Computed values

triclinic Lu4Hf3O12 [P-1], Se_O defect (site 6 of 6), 1/24 substitution; HSE; lattice parameter a 6.296 Å; b-axis lattice constant 6.249 Å; c-axis length 6.675 Å; mean dopant–neighbour distance over the 4 closest atoms 2.614 Å; relative change in mean atomic volume 3.462 %
hexagonal Pt2B (10-11) [P63/mmc], 9.8 Å thick; HSE; calculated energy band gap 0.00 eV
hexagonal Y2Zn6Ge3 (10-10) [P-62m], 12.9 Å thick; SG4; DOS within ~0.2 eV of EF 0.382 states/eV per atom
NiPo [P63/mmc]; PET-MAD-S 1.6 (machine-learned potential); lowest zone-center optical phonon frequency (negative if imaginary) 95.77 cm-1
monoclinic Hf2Ti2SnS10 [C2/m], freestanding sheet, number of layers: 1; HSE06+D3(BJ); calculated energy band gap 1.47 eV
hexagonal Sr7H12Br2 [P-6]; r2SCAN0; calculated widest gap in the density of states around EF 5.858 eV; calculated energy of the lowest unoccupied state relative to the highest occupied state 5.858 eV
Hf3ZrIn3 [P63/m], (0001) surface, 10.0 Å film; HISS; E_vac − EF 4.27 eV
orthorhombic Re3MoO12 [Pmmm], vanadium dopant on a rhenium site (site 1 of 2), 1/6 substitution; GGA-PBEsol (remark: doubtful); substitution energy E_sub -1.66 eV
monoclinic Al4Ga3B3P8As2 [Cm]; MACE-MPA-0 (machine-learned potential); average volume per atom 18.4 Å3/atom
orthorhombic RbH3O2 [Cmc21]; r²SCAN; calculated widest gap in the density of states around EF 5.103 eV; calculated energy of the lowest unoccupied state relative to the highest occupied state 5.103 eV
trigonal Mg3Y3PtPd2 [P31m], V_Y^× defect, 54-atom simulation cell, with respect to the elemental phases; GGA-PBEsol; energy of formation 2.65 eV
WCo5 [Pm]; GGA-PBEsol (remark: doubtful: it relaxed to a cell whose proportions differ from the given one's by over 8%); magnetic moment 0.82 μ_B/atom
fluorite PaO2 (110), 5.7 Å thick; PET-OMat-S (machine-learned potential); surface energy per unit area 1.18 J/m2
orthorhombic MnFe2Co3 [Cmmm]; HSE; magnetic moment 2.52 μ_B/atom
monoclinic Li2SnS3 [C2/c], S_i^× defect, 24-atom simulation cell, with respect to the elemental phases; HSE (remark: doubtful: it includes the strain energy of another functional's geometry); energy of formation 1.19 eV
cubic Cs2NaBiCl6 [Fm-3m]; HSE; lattice parameter a 10.97 Å [experimental value: a = 10.839 Å (cubic double perovskite, single crystal, 300 K, X-ray diffraction)]
CaRhSi [P4/nmm], (101) surface, 14.0 Å film; HISS; DOS within ~0.2 eV of EF 0.401 states/eV per atom
tetragonal ZrNiGe (001) [P4/nmm], 12.8 Å thick; r2SCAN+rVV10; surface energy per unit area 1.76 J/m2
BaPb3 [R-3m], (0001) surface, 5.7 Å film; HSE; calculated energy band gap 0.00 eV [experimental value: bulk BaPb3 (R-3m): band gap 0 eV (a metal, no gap)]
trigonal Pt2Ga2Al (10-10) [P-3m1], 11.0 Å thick; r²SCAN; DOS within ~0.2 eV of EF 0.306 states/eV per atom
orthorhombic LaI3 [Cmcm], freestanding sheet, 2 layers thick; HSE06+D3(BJ); electron affinity χ 3.71 eV
hexagonal Ca2Pd (10-10) [P-62m], 13.6 Å thick; PET-OMat-S (machine-learned potential); surface energy per unit area 0.38 J/m2
monoclinic Ag4CdGe2S7 [Cc]; HSE; E_form -0.40 eV atom⁻¹
RuFe2Al3 [P4/mmm], neutral Ru-on-Al antisite (8-fold site), 24-atom cell; MGGAC; DOS within ~0.4 eV of EF 0.562 states/eV per atom; spin polarization near EF -45.23 %; total spin magnetic moment of the cell 19.7 μ_B; largest on-site spin moment 2.461 μ_B